Simulation summary

At the PET-OMat-S (machine-learned potential) level, Cs2SeBr6 [Fm-3m] (-1% biaxial strain in the (001) plane) shows a mean atomic volume of 38 Å³/atom. At the SevenNet-l3i5 (machine-learned potential) level, Cu2AuIn [F-43m] (under 4 GPa pressure) shows a mean atomic volume of 16 Å³/atom. At the SevenNet-0 (machine-learned potential) level, WVSi2 [Pmc21] shows a mean atomic volume of 14 Å³/atom. According to WC, inverse perovskite Sc3InN has a mean atomic volume of 17 Å³/atom. When it is measured, the volume is 17.60 Å³/atom (diffraction).